Calculated properties

Compound & Space group & Case & Method & Remark & Result & lab value \\
\hline
rhombohedral Re$_2$Co$_4$TlGa & R$\bar{3}$m, No. 166 & - & r2SCAN meta-GGA & not the ground state & net magnetic moment 0.72 μB/atom & - \\
ScInN2 & P4/mmm & -1.5% uniaxial strain along [001] & optB88-vdW & - & volume 12.3 Å³/atom & - \\
rhombohedral ordered Hf$_{0.5}$Zr$_{0.5}$ & R$\bar{3}$m, No. 166 & - & SevenNet-l3i5 (machine-learned potential) & - & elastic constant C44 23.10 GPa; Poisson's ratio (Hill average) 0.394; longitudinal speed of sound in a polycrystal 3.692 km/s; transverse speed of sound in a polycrystal 1.546 km/s; elastic Debye temperature 183.1 K & - \\
La2Ni2I & P-6m2 & - & DFT (PBEsol) & - & lattice constant a 4.061 Å; lattice constant c 8.706 Å; density 6.973 g/cm³; mean distance to the nearest neighbour 2.817 Å; shortest distance from I to its first shell of neighbours 3.437 Å; longest distance from I to its first shell of neighbours 3.437 Å & a = 4.139, c = 8.814 Å (296 K, X-ray diffraction) \\
rhombohedral IrCoSi$_4$ & R$\bar{3}$m, No. 166 & under an applied pressure of 1.5 GPa & r2SCAN meta-GGA & - & volume 13.7 Å³/atom & - \\
orthorhombic WTiO$_4$ & Pmmm, No. 47 & -1.5% (100) biaxial strain & DFT (PBEsol) & - & volume 10.6 Å³/atom & - \\
rhombohedral BiSb$_3$Te$_6$ & R3m, No. 160 & - & PBE+D3(BJ) & - & volume 32.0 Å³/atom & - \\
tetragonal WNiCuAl & P4mm, No. 99 & - & DFT (PBE) & - & volume 13.1 Å³/atom & - \\
orthorhombic Pb$_2$SiN$_4$ & Imma, No. 74 & - & DFT (PBEsol) & - & volume 12.9 Å³/atom & - \\
C & Fd-3m & -2% biaxial strain in the (001) plane & r2SCAN meta-GGA & - & volume 5.5 Å³/atom & unstrained C (Fd-3m): volume = 5.67 Å³/atom (293 K, diffraction) \\
trigonal Mg$_2$ZnO$_3$ & P$\bar{3}$m1, No. 164 & -1.6% (0001) biaxial strain & DFT (PBE) & - & calculated smallest direct gap 3.363 eV & - \\
Sn3SSe5 & - & sheet & DFT (PBEsol) & - & mean electron effective mass 0.32 m_e & - \\
trigonal Hf$_2$ZrSe$_6$ & P$\bar{3}$1m, No. 162 & under an applied pressure of 6 GPa & PBE+D3(BJ) & - & lattice constant a 6.243 Å; lattice constant c 5.734 Å; density 7.910 g/cm³; mean distance to the nearest neighbour 2.630 Å; shortest distance from Zr to its first shell of neighbours 2.645 Å; longest distance from Zr to its first shell of neighbours 2.645 Å & - \\
monoclinic MgCd$_2$HgTe$_4$ & Pm, No. 6 & - & PET-OMat-S (machine-learned potential) & - & formation energy -0.49 eV/atom & - \\
Cd4SSe2Te & Pm & - & DFT (PBEsol) & - & volume 28.6 Å³/atom & - \\
hexagonal Ta$_3$SeI$_7$ & P6$_3$mc, No. 186 & under an applied pressure of 2 GPa & PBE0@PBE & - & calculated band gap 1.86 eV & - \\
MgZnW2O8 & P2 & - & DFT (PBE) & - & formation energy -2.19 eV/atom & - \\
rocksalt lead(II) selenide & Fm$\bar{3}$m, No. 225 & - & GW (G0W0@PBEsol) & - & calculated band gap 0.72 eV & band gap = 0.27 eV (cubic, 300 K) \\
Ti4In2CO & P-3m1 & - & MACE-MPA-0 (machine-learned potential) & - & volume 14.9 Å³/atom & - \\
LiFeHf2O6 & Pmm2 & at 8 GPa & DFT-LDA & - & density of states within about 0.2 eV of the Fermi level 0.163 states/eV per atom; spin polarisation near the Fermi level -54.88 %; largest spin moment on one atom 3.907 μB & - \\
hexagonal Cs$_2$Zn$_3$N$_2$Se & P6/mmm, No. 191 & - & HSE06@PBE & - & calculated smallest direct gap 1.017 eV & - \\
cubic Cs$_2$YAgCl$_6$ & Fm$\bar{3}$m, No. 225 & under biaxial strain of +2% in the (001) plane, other dimensions fixed & DFT (PBEsol) & - & hole mass (harmonic mean over directions) 0.861 m_e; energy relative to the unstrained cell 3.933 meV/atom; mean in-plane stress, positive in tension 1.109 GPa & - \\
monoclinic HfNbSi$_2$O$_8$ & P2, No. 3 & - & DFT (PBE) & - & lattice constant a 5.266 Å; lattice constant b 5.361 Å; lattice constant c 5.312 Å; density 5.688 g/cm³; mean distance to the nearest neighbour 1.837 Å; β of the conventional cell 117.5 ° & - \\
rhombohedral GaBAsSb & R3m, No. 160 & - & PET-OMAD-S (machine-learned potential) & without LO-TO splitting & highest zone-center phonon frequency 681 cm-1 & - \\